Calculated properties

Compound & Space group & Method & Volume per atom [Å³/atom] & observed \\
\hline
monoclinic La$_{2}$O(CN$_{2}$)$_{2}$ & C2/m & DFT (r2SCAN) & 16 & - \\
thiospinel Ni$_{2}$CoS$_{4}$ & - & DFT (r2SCAN) & 15 & - \\
trigonal RuTcCl$_{6}$ & P$\bar{3}$1m & r²SCAN+rVV10 & 24 & - \\
monoclinic RbPb$_{3}$O$_{6}$ & C2/m & DFT (r2SCAN) & 21 & - \\
triclinic CaTi$_{6}$O$_{13}$ & P$\bar{1}$ & DFT (r2SCAN) & 13 & - \\
trigonal Mn$_{3}$Co$_{6}$Sn$_{2}$As & P$\bar{3}$m1 & DFT (r2SCAN) & 13 & - \\
triclinic CsS$_{3}$ & P$\bar{1}$ & r²SCAN+rVV10 & 30 & volume 30.64 Å³/atom (diffraction) \\
cubic Li$_{3}$U$_{3}$P$_{4}$ & I$\bar{4}$3d & DFT-PBE & 17 & - \\
RaSrI4 & P21/m & HSEsol & 41 & - \\
monoclinic Gd$_{4}$Cu$_{5}$Zn$_{3}$ & Pm & DFT-PBE & 19 & - \\
monoclinic LaThPN$_{4}$ & P2$_{1}$/m & r²SCAN+rVV10 & 14 & - \\
monoclinic Fe$_{3}$NiAs$_{4}$ & P2$_{1}$/m & DFT (r2SCAN) & 14 & - \\
tetragonal CsInH$_{4}$ & P4/mmm & DFT (r2SCAN) & 16 & - \\
CsCoCrF6 & Imma & r²SCAN+U & 16 & - \\
Na2TcO3 & C2/m & r²SCAN+rVV10 & 11 & - \\
tetragonal K$_{2}$AgVS$_{4}$ & I$\bar{4}$2m & r²SCAN+rVV10 & 23 & K2AgVS4 (Fddd): volume 26.18 Å³/atom (diffraction) \\